formula  space group  system  expt.  method  remark  ω_max(Γ) [cm^-1]
hexagonal CuPt  #187  -  -  GGA-PBEsol  without LO-TO splitting  237
hcp Hf  P63/mmc  -  -  GGA-PBE  without LO-TO splitting  96
Li2CaPbO4  I-42m  -  -  GGA-PBEsol  without LO-TO splitting  535
TiCoCu2  P4mm  -  -  MACE-MPA-0 (machine-learned potential)  without LO-TO splitting  244
chalcopyrite copper aluminum telluride  -  -  -  PET-OMAD-S (machine-learned potential)  without LO-TO splitting  311
delafossite AgInO2  R-3m  +3.6% biaxial strain in the (0001) plane  unstrained AgInO2 (3-layer polytype, R-3m): highest zone-centre phonon = 614 cm⁻¹ (powder, Raman)  GGA-PBEsol  without LO-TO splitting  584
AlBP2  R3m  +1% uniaxial strain along [11-20]  -  GGA-PBEsol  without LO-TO splitting  706
cubic BPbTi3  #221  -  -  PET-OMAD-S (machine-learned potential)  without LO-TO splitting  665
cubic Cu3Pt  #221  +0.75% equibiaxial strain in (111)  -  SevenNet-l3i5 (machine-learned potential)  without LO-TO splitting  220
tetragonal Se2TlY  #140  -  -  GGA-PBEsol  without LO-TO splitting  222
ScCuS2  P3m1  -0.8% uniaxial strain along [0001]  -  GGA-PBEsol  without LO-TO splitting  373
trigonal Al2NP  #156  -  -  PET-OMAD-S (machine-learned potential)  without LO-TO splitting  665
monoclinic Mo2TaTi  #10  -  -  GGA-PBEsol  without LO-TO splitting  273
B2 W0.5Mo0.5  #221  -  -  EAM (force field)  without LO-TO splitting  196
zincblende indium(III) arsenide  -  -  highest zone-centre phonon = 214.8 cm⁻¹  GGA-PBEsol  without LO-TO splitting  210
rocksalt table salt  #225  +0.8% axial strain in the [110] direction  NaCl (Fm-3m): highest zone-centre phonon = 164 cm⁻¹ (film, far-infrared transmission)  GGA-PBEsol  without LO-TO splitting  173
cubic ordered In0.25Al0.75As  #215  -  -  GGA-PBEsol  without LO-TO splitting  361
rhombohedral magnesium germanium nitride  #166  -  -  GGA-PBEsol  without LO-TO splitting  670
trigonal NiRhRu2  #156  -  -  r²SCAN  without LO-TO splitting  274
Hf3MoN4  P-6m2  -  -  SevenNet-0 (machine-learned potential)  without LO-TO splitting  667
Li2MgTl  Fm-3m  -  -  GGA-PBEsol  without LO-TO splitting  321
SiC  P-6m2  -1.5% biaxial strain in the (0001) plane  unstrained SiC (3C (zinc blende), F-43m): highest zone-centre phonon = 797.5 cm⁻¹ (292 K, FTIR reflectance)  rev-vdW-DF2  without LO-TO splitting  1057
monoclinic ordered Cd0.25Zn0.75S  #8  -  -  GGA-PBEsol  without LO-TO splitting  329
D022 titanium trialuminide  -  external pressure of 3 GPa  -  GGA-PBEsol  without LO-TO splitting  363
tetragonal CuInNi  #107  -  -  GGA-PBEsol  without LO-TO splitting  204
cubic Cu2NiPt  #216  -  -  MACE-MPA-0 (machine-learned potential)  without LO-TO splitting  201
tetragonal CNTaTi  #123  -  -  GGA-PBEsol  without LO-TO splitting  631
tetragonal AlB2N2P  #119  -3.6% axial strain in the [100] direction  -  GGA-PBEsol  without LO-TO splitting  962
tetragonal N4Nb2TaTi  #99  -  -  GGA-PBEsol  without LO-TO splitting  621
tetragonal lithium carbodiimide  #139  -  highest zone-centre phonon = 2035 cm⁻¹ (powder, diffuse-reflectance FTIR)  GGA-PBEsol  without LO-TO splitting  2062
ScCo2Si2  I4/mmm  -  -  PET-OMAD-S (machine-learned potential)  without LO-TO splitting  493
trigonal PdPtSn2  #164  -  -  PET-OMat-S (machine-learned potential)  without LO-TO splitting  195